## Fe6Pd [Cmmm]
r2SCAN results
net magnetic moment μ: 2.5 Bohr magnetons per atom

## MnFe2Co2 [R-3m]
r2SCAN results
net magnetic moment μ: 2.5 Bohr magnetons per atom

## Nowotny–Juza LiMgAs
HSE06 results
enthalpy of formation: -0.9 eV atom⁻¹

## Zr2GeN4 [Pnma]
r2SCAN results
density ρ: 6.60 g/cm3
decomposition energy (negative if stable): 237 meV/atom
cohesive energy E_c: 5.94 eV atom⁻¹

## RaGeF6 [F-43m]
r2SCAN results
average volume per atom: 18 Å³/atom

## LiCa2NiN2 [P4_2/mnm], double counting: fixed, bands: pbesol, kelvin: 600
PBEsol+DMFT at 600 K with a fixed double counting results
magnetic-ion PDOS normalized to the total DOS at the poorer DMFT gap edge (0 when the gap is absent or determined by a wide band): 48 %

## Zn3InN3 [Pmn2_1]
r2SCAN results
average volume per atom: 13 Å³/atom

## BaCrHfO6 [P-1]
r2SCAN results
enthalpy of formation: -2.9 eV atom⁻¹

## GeSi2P4 [C2]
r²SCAN+rVV10 results
density ρ: 3.10 g/cm3
decomposition energy (negative if stable): 48 meV/atom
cohesive energy E_c: 4.08 eV atom⁻¹

## HfO(NO3)2 [Immm]
r²SCAN+rVV10 results
average volume per atom: 13 Å³/atom

## Ti2RhCu2Ge2Si2 [P4/nmm]
r2SCAN results
average volume per atom: 15 Å³/atom

## Pt3AlO2(0001) slab [P-3m1]
r2SCAN results
γ_surf: 1.4 J/m2

## AcAg3Sc2O6 [P63/mcm]
TASK results
TASK-calculated energy separation between the lowest direct gap and the fundamental gap: 0.00 eV

## beta-TeO2 [Pbca]
r²SCAN+rVV10 results
average volume per atom: 15 Å³/atom
measured: volume 15.36 Å³/atom (diffraction)

## Li15Mn4O(PO4)3P4(102) slab [P-42m]
r2SCAN results
remark: perhaps lowered by a distortion
γ_surf: 1.0 J/m2

## ZrNbSi2 [Pmn2_1]
r2SCAN results
density ρ: 6.07 g/cm3
decomposition energy (negative if stable): 81 meV/atom
cohesive energy E_c: 6.15 eV atom⁻¹
DOS(E_F): 0.43 per eV per atom